Computed values

We ran DFT (PBEsol) on the (10-10) facet of Ge (space group P63/mmc, no. 194) (d_slab = 10.3 Å) and found that its mean distance to the nearest neighbour is 2.798 Å, its distance between the film's outermost nuclei is 7.644 Å and its shortest distance between two atoms is 2.790 Å.
When the (100) facet of ordered Si0.5Ge0.5 (space group Pmma, no. 51) (4.0 Å slab, dangling bonds saturated with H) is calculated with revPBE, the theoretical smallest direct gap is 2.206 eV.
We ran DFT (PBE) on In3AlP3As (space group Pm, no. 6) and found that its lattice constant a is 6.820 Å, its lattice constant b is 4.164 Å and its lattice constant c is 7.192 Å.
We ran DFT (PBEsol) on the (010) facet of monoclinic CoAs2 (d_slab = 5.8 Å) and found that its surface energy is 1.40 J/m2.
When Ta4NbVN6 (space group P-6, no. 174) is calculated with DFT (r2SCAN), the density of states within about 0.4 eV of the Fermi level is 0.174 states/eV per atom and the energy of mixing from Ta2VN3 and Ta2NbN3 in the P-6 structure is -1.349 meV/atom.
We ran DFT (PBEsol) on the (11-20) facet of ordered CdSe0.2Te0.8 (space group R3m, no. 160) (d_slab = 6.8 Å) and found that its mean distance to the nearest neighbour is 2.719 Å, its distance between the film's outermost nuclei is 5.020 Å and its shortest distance between two atoms is 2.580 Å.
We ran DFT (PBEsol) on a Ge_P center in AlP (space group I-4m2, no. 119) (-0.8% biaxial strain in the (001) plane, 1/27 doping) (remark: doubtful) and found that its net spin moment of the cell is 0.498 μB and its largest spin moment on one atom is 0.099 μB.
We ran DFT (r2SCAN) on the (010) surface of Sc2Se3 (space group Pnma) (7.6 Å film) and found that its ionization energy is 6.47 eV.
When CuCdSn2O6 (space group R3) is calculated with DFT (PBE) (remark: doubtful: a missing or small moment may come from starting with too little spin, or none), the density of states within about 0.4 eV of the Fermi level is 0.397 states/eV per atom and the largest spin moment on one atom is 0.000 μB.
We ran DFT (PBE) on a V_As^0 center (site 3 of 7) in InGaAl5As7 (space group P1, no. 1) (supercell size: 28 atoms, reference: pure elements) and found that its formation energy is 2.83 eV.
We ran DFT (PBEsol) on a Vac_O^0 center (next to 2 Nb and 1 V) in VNbO4 (space group P21/c, no. 14) (supercell size: 36 atoms, reference: pure elements) and found that its formation energy is 5.74 eV.
We ran DFT (PBEsol) on the (001) facet of Pt2Mo-type MoNi2 (d_slab = 11.4 Å) and found that its surface energy is 2.94 J/m2.
When a (001)-oriented slab of Fe2Co (slab thickness ca. 12 Å, Miller indices {110} referred to the underlying cubic lattice) is calculated with PW91, the theoretical band gap is 0.00 eV.
When In2Ga3AlAsP5 (space group P1, no. 1) is calculated with DFT-LDA, the volume is 21.8 Å³/atom.
We ran DFT-LDA on the (100) facet of Pb2SnSe3 (space group I4/mmm, no. 139) (d_slab = 8.6 Å) and found that its ionization energy is 4.84 eV.
When the (111) surface of Ag (space group Fm-3m) (14.4 Å film) is calculated with PET-MAD-S 1.6 (machine-learned potential), the surface energy is 0.92 J/m2. Experimentally, Ag (Fm-3m) has a mean surface energy of 1.1 J/m² (solid-vapour, at the melting point).
We ran DFT (PBEsol) on hexagonal diamond Si (space group P63/mmc) (under -1.5% of biaxial strain in the (0001) plane) and found that its lattice constant a is 3.769 Å and its lattice constant c is 6.372 Å. Measurements on unstrained Si (Si(IV), hexagonal hP4, P63/mmc) find a = 3.8, c = 6.28 Å (293 K, metastable phase).
When the (100) facet of TiMoCo2Si2 (space group Pmn21, no. 31) (d_slab = 5.4 Å) is calculated with revPBE, the density of states within about 0.2 eV of the Fermi level is 1.150 states/eV per atom.
When TaMoSe3Te (space group P3m1, no. 156) is calculated with r2SCAN+rVV10 (remark: doubtful), the density of states within about 0.4 eV of the Fermi level is 0.407 states/eV per atom.
We ran DFT (PBEsol) on an ultrathin sheet of HAlSO and found that its electron affinity is 2.33 eV.
We ran DFT (r2SCAN) on the (110) facet of CsYHgSe3 (space group Cmcm, no. 63) (d_slab = 12.2 Å) and found that its surface energy is 0.34 J/m2.
When Al substituting for Ge (9-fold site) in Pd6Ge2Si (space group P3) (1 in 6) is calculated with DFT (PBEsol), the lattice constant a is 6.587 Å, the lattice constant c is 3.476 Å, the mean distance from the doped site to its 9 nearest neighbours is 2.524 Å and the change in volume per atom is -0.138 %.
We ran DFT (r2SCAN) on Cd3ZnSeSTe2 (space group Cm, no. 8) and found that its bulk modulus is 50 GPa.
We ran DFT-LDA on a S_P center in InGaPAs (space group R3m, no. 160) (site fraction 1/7) (remark: doubtful) and found that its substitution energy is -0.10 eV.
When a Bi_Se center in InGaSeTe (space group R3m, no. 160) (1 in every 7, with +1% equibiaxial strain parallel to (0001) in the ordered crystal's frame) is calculated with r2SCAN+D3(BJ) (remark: doubtful: it includes the strain energy of another functional's geometry), the substitution energy is 1.14 eV.
We ran rigid-ion Morse (force field) on the (11-20) surface of ScAlO3 (space group R3m) (11.2 Å film) and found that its surface energy is 1.84 J/m2.
When RhPtO4 (space group Cmmm, no. 65) is calculated with DFT (PBE), the density of states within about 0.4 eV of the Fermi level is 0.599 states/eV per atom.
When Li substituting for Mg (site 2 of 3) in MgCd (space group P3m1) (16.7% Li) is calculated with DFT (PBE), the density of states within about 0.4 eV of the Fermi level is 0.347 states/eV per atom.
We ran DFT (PBEsol) on the (11-20) facet of wurtzite CdS (d_slab = 8.2 Å) and found that its electron affinity is 4.26 eV. As measured, CdS (P63mc) has an electron affinity of 4.5 eV (n-type).
We ran CHGNet 0.3.0 (machine-learned potential) on the (001) surface of Ti (space group Fm-3m) (10.3 Å film) and found that its surface energy is 0.82 J/m2. Experimentally, Ti (phase not stated) has a mean surface energy of 1.69 J/m² (at the melting point).
When the (100) facet of wurtzite-derived MgGeN2 (d_slab = 8.3 Å) is calculated with PBE+D3, the theoretical smallest direct gap is 1.435 eV. In the lab, MgGeN2 (Pna21) shows a band gap of 4.28 eV (film, optical transmittance).
When BiSbS3 (space group Cm, no. 8) is calculated with PBE+D3(BJ), the formation energy is -0.39 eV/atom.